C14 FeBe2 (P63/mmc): calculated and measured properties

### Net moment
| source | value | notes |
|---|---|---|
| expt. | 0.65 μB | saturation moment per atom, magnetization |
| expt. | 0.6467 μB | saturation moment per atom, 5 K, magnetization |
| expt. | 0.647 μB/atom | at 5 K, by magnetisation measurements |
| r²SCAN | 0.707 μB/atom | calculated |
| GGA-PBEsol | 0.571 μB/atom | calculated |
| PW91 | 0.572 μB/atom | calculated |
| GGA-PBE | 0.6 μB/atom | calculated |
| SCAN | 0.697 μB/atom | calculated |

### Lattice constant a
| source | value | notes |
|---|---|---|
| expt. | 4.222 Å | diffraction |
| expt. | 4.21 Å | MgZn2 type (C14) |
| expt. | 4.212 Å | MgZn2 type |
| expt. | 4.215 Å | C14 |
| GGA-PBEsol | 4.134 Å | calculated |

### Volume
| source | value | notes |
|---|---|---|
| expt. | 8.84 Å³/atom | diffraction |
| GGA-PBEsol | 8.294 Å³/atom | calculated |
| r²SCAN | 8.62 Å³/atom | calculated |
| PET-OMat-S (machine-learned potential) | 8.528 Å³/atom | calculated |
| GGA-PBE | 8.54 Å³/atom | calculated |

### Density
| source | value | notes |
|---|---|---|
| expt. | 4.632 g/cm³ | X-ray density |
| GGA-PBEsol | 4.926 g/cm³ | calculated |
| GGA-PBE | 4.79 g/cm³ | calculated |
| r²SCAN | 4.74 g/cm³ | calculated |

### Lattice constant c
| source | value | notes |
|---|---|---|
| expt. | 6.853 Å | C14 |
| expt. | 6.827 Å | MgZn2 type, 68 at% Be |
| GGA-PBEsol | 6.725 Å | calculated |

### Band gap
| source | value | notes |
|---|---|---|
| expt. | 0 eV | a metal, no gap |
| GGA-PBE | 0.00 eV | calculated |
| SCAN | 0.00 eV | calculated |
| r²SCAN | 0.00 eV | calculated |
| GGA-PBEsol | 0.00 eV | calculated |
| PW91 | 0.00 eV | calculated |